## monoclinic ordered Pb2SnSe0.5S0.5Te2 in C2
optPBE-vdW results
mean atomic volume: 33 Å³/atom

## B2 LuZn in Pm-3m
PET-OMAD-S (machine-learned potential) results
mean atomic volume: 20 Å³/atom
experiment: volume = 21.27 Å³/atom (diffraction)

## tetragonal Co2VZn in P4/mmm
r2SCAN-L results
mean atomic volume: 12 Å³/atom

## monoclinic ordered KTe0.5S1.5 in Cc
DFT-PBEsol results
mean atomic volume: 30 Å³/atom
experiment: KTe0.5S1.5 (P21/c): volume = 31.75 Å³/atom (293 K, diffraction)

## trigonal Mg2N2Sr in P-3m1, +1% biaxial strain in the (0001) plane
PET-OMAD-S+D3(BJ) (machine-learned potential) results
mean atomic volume: 14 Å³/atom

## orthorhombic MgS2SeSn2 in Immm
DFT-PBEsol results
mean atomic volume: 23 Å³/atom

## trigonal BaMgO2 in P3121
DFT (r2SCAN) results
mean atomic volume: 17 Å³/atom

## tetragonal In2Rh in P4/mmm
WC results
mean atomic volume: 21 Å³/atom